First-principles data

A neutral Au-on-Mg antisite (Au_Mg) in MgScAu4Zn2 (space group R-3m, No. 166) (32-site supercell) was studied in r2SCAN meta-GGA, where its average outward breathing displacement of the defect's nearest neighbours equals 0.051 Å and its max. displacement of host atoms equals 0.052 Å.
Within DD-RSH-CAM, a neutral Rb-on-Ag antisite (Rb_Ag) in Rb5AgSb2 (space group R-3m, No. 166) (32-site supercell) (remark: doubtful) is found to have a calculated largest E_g near the Fermi energy of 1.110 eV.
Within HLE16, a vanadium dopant on a Zr site in monoclinic zirconium dioxide (space group P21/c, No. 14) (1 of 8 replaced) (remark: doubtful: differences from other cells or methods may come from unequal k-meshes, smearings or other settings) is found to have a maximum site-projected spin moment of 1.347 μB.
Within r2SCAN meta-GGA, Ba5Pd2Sn (space group Fmmm, No. 69) is found to have a cell parameter a of 12.30 Å, a unit cell dimension b of 12.36 Å and a c of 16.01 Å.
A Hf dopant on a Nb site (Hf_Nb) in ordered Ta0.75Nb0.25Mo (space group P4/mmm, No. 123) (1 of 4 replaced) was studied in PET-OMat-S (machine-learned potential), where its substitution energy E_sub equals 0.2 eV.
A La dopant on an Y site (La_Y) (site 1 of 3) in Y3Sc2In2N7 (space group R3m, No. 160) (1 of 9 replaced) was studied in HSE06 hybrid DFT (remark: doubtful: it includes the strain energy of another functional's geometry), where its substitution energy E_sub equals 1.6 eV.
Within r2SCAN meta-GGA, Pd substituting for Fe in bcc Fe (space group Im-3m) (1 in 32) is found to have a cell parameter a of 2.877 Å, a ⟨d⟩ from the doped site to its 8 NNs of 2.543 Å and a volume change per atom of 1.016 %.
Within r2SCAN meta-GGA, Sc substituting for Zr in ZrTiZnGa (space group I-4m2) (1 in 8) is found to have a substitution energy E_sub of 0.0 eV.
Pb7S6Te (space group R-3m, No. 166) was studied in DFT (PBEsol), where its modulus of rigidity (Hill average) equals 31.84 GPa, its polycrystalline Young's modulus (Hill) equals 80.62 GPa, its elastic stiffness coefficient c11 equals 98.17 GPa and its elastic stiffness coefficient c12 equals 30.25 GPa.
Within r2SCAN meta-GGA, the (100) surface of In2GaAs2Sb (space group I-4m2, No. 119) (t_film = 6.4 Å) is found to have a specific surface energy of 0.6 J/m2.
The (010) surface of MgMnBi2S4Cl2 (space group C2/m, No. 12) (t_film = 7.7 Å) was studied in r2SCAN meta-GGA (remark: not the ground state), where its E_vac − E_CBM equals 3.9 eV.
Within DFT (PBEsol), the (110) surface of Hf2ZrNi (space group P4/mmm, No. 123) (t_film = 11.2 Å) is found to have a specific surface energy of 1.8 J/m2.
Within rev-vdW-DF2, HfZrN2O (space group I4mm, No. 107) is found to have a calculated largest E_g near the Fermi energy of 1.758 eV and a calculated E_gap (HOMO-LUMO) of 1.758 eV.
A neutral missing P atom (V_P) (9-fold site) in MnPdP (space group P31m, No. 157) (supercell size: 27 atoms, reference: pure elements) was studied in DFT (PBEsol), where its ΔE_f equals 3.8 eV.
The (100) surface of La2Pd2Te (space group P4/mbm) (11.7 Å film) was studied in r2SCAN meta-GGA, where its calculated band gap E_g equals 0.0 eV.
The (100) surface of Sc5GeTe4 (space group I4/m, No. 87) (t_film = 9.1 Å) was studied in HSE06 hybrid DFT, where its WF equals 3.2 eV.
A neutral missing Zn atom (V_Zn) (site 3 of 4) in Zn7Se6Te (space group Imm2, No. 44) (supercell size: 28 atoms, reference: pure elements) was studied in DFT (PBEsol), where its ΔE_f equals 2.4 eV.
A Ge dopant on a Si site (Ge_Si) in HfTa2WSi2 (space group Fmm2, No. 42) (1 of 12 replaced) was studied in HSE06 hybrid DFT, where its substitution energy E_sub equals 0.8 eV.
Within r2SCAN meta-GGA, P substituting for Se (site 5 of 6) in Cd2Zn2Se3Te (space group Pm) (1 in 12) is found to have a cell parameter a of 7.290 Å, a unit cell dimension b of 4.212 Å, a c of 13.99 Å, a ⟨d⟩ from the doped site to its 4 NNs of 2.463 Å and a volume change per atom of -1.050 %.
A Hg dopant on an Al site (Hg_Al) (next to 10 Al and 2 Ta) in TaAl7 (space group Fm-3m, No. 225) (1 of 56 replaced) was studied in DFT (PBEsol), where its electronic DOS in a window of about ±0.4 eV centered on the Fermi energy equals 0.609 states/eV per atom.
Experimentally, undoped Cu2CdSnSe4 (I-42m) has a band gap of 0.96 eV. Within HSE06 hybrid DFT, W substituting for Sn in stannite Cu2CdSnSe4 (space group I-42m) (1 in 4) is found to have a calculated largest E_g near the Fermi energy of 0.493 eV, a calculated E_gap (HOMO-LUMO) of 0.493 eV, a total spin magnetic moment of the cell of 2 μB and a maximum site-projected spin moment of 1.310 μB.
The neutral Pt self-interstitial (Pt_i) in Zr6PtGe2 (space group P31m, No. 157) (supercell size: 27 atoms, reference: pure elements) was studied in DFT (PBEsol), where its ΔE_f equals -0.1 eV.
Within HISS, the (110) surface of CuSnSb (space group F-43m) (9.1 Å film) is found to have a calculated band gap E_g of 0.0 eV.
A neutral missing P atom (V_P) (site 1 of 2) in In6NP2As3 (space group P1, No. 1) (supercell size: 24 atoms, reference: pure elements) was studied in DFT-LDA (remark: doubtful: it includes the strain energy of another functional's geometry), where its ΔE_f equals 1.8 eV.
Within HSE06 hybrid DFT, Ge substituting for As in Cs2SrCdAs2 (space group P-4m2) (1 in 16) is found to have a calculated largest E_g near the Fermi energy of 1.008 eV, a calculated E_gap (HOMO-LUMO) of 1.008 eV, a total spin magnetic moment of the cell of 1 μB and a maximum site-projected spin moment of 0.495 μB.
S substituting for As (site 4 of 7) in Ga4Al3As7 (space group Imm2) (1 in 14) was studied in MACE-MPA-0 (machine-learned potential), where its substitution energy E_sub equals -0.1 eV.
A neutral O interstitial in Cs2InCrBr6 (space group Fm-3m) (30-atom cell) was studied in PBEsol+DMFT (remark: not the ground state), where its maximum dynamically screened moment of a d shell in the paramagnetic state equals 4.058 μB and its maximum equal-time d-shell moment equals 4.127 μB.
A neutral missing B atom (V_B) (site 3 of 5) in InB5N4As2 (space group Cm, No. 8) (36-site supercell) was studied in r2SCAN meta-GGA (remark: doubtful: the result may have an error that comes from the set-up or the analysis), where its average outward breathing displacement of the defect's nearest neighbours equals 0.308 Å.
A Pb dopant on an In site (Pb_In) (next to 2 In and 8 Sb) in In6AsSb5 (space group P4mm, No. 99) (1 of 12 replaced) was studied in r2SCAN meta-GGA, where its electronic DOS in a window of about ±0.4 eV centered on the Fermi energy equals 0.324 states/eV per atom.
The (010) surface of LiPoO2Br (space group P21/m, No. 11) (t_film = 8.2 Å) was studied in HSE06 hybrid DFT, where its E_vac − E_CBM equals 3.3 eV.
Within r2SCAN+SOC, a neutral interstitial Ar atom (Ar_i) in Au7Ag2 (space group P-31m, No. 162) (27-site supercell) (remark: doubtful) is found to have an electronic DOS in a window of about ±0.4 eV centered on the Fermi energy of 0.289 states/eV per atom.
ordered Hf0.5Ti0.5V4Si3 (space group C2, No. 5) was studied in GAM, where its electronic DOS in a window of about ±0.4 eV centered on the Fermi energy equals 0.828 states/eV per atom.